Simulation summary

Formula	Symmetry	System	experiment	Functional	Calculated min. direct gap [eV]
Pb2HfZrO6	P4/mmm	-	-	PW91	2.371
rock-salt AgCl	Fm-3m	+3% biaxial strain in the (110) plane	unstrained AgCl (Fm-3m): smallest direct gap 5.1 eV (roughly, at an unstated temperature, from the absorption edge)	RPBE	2.731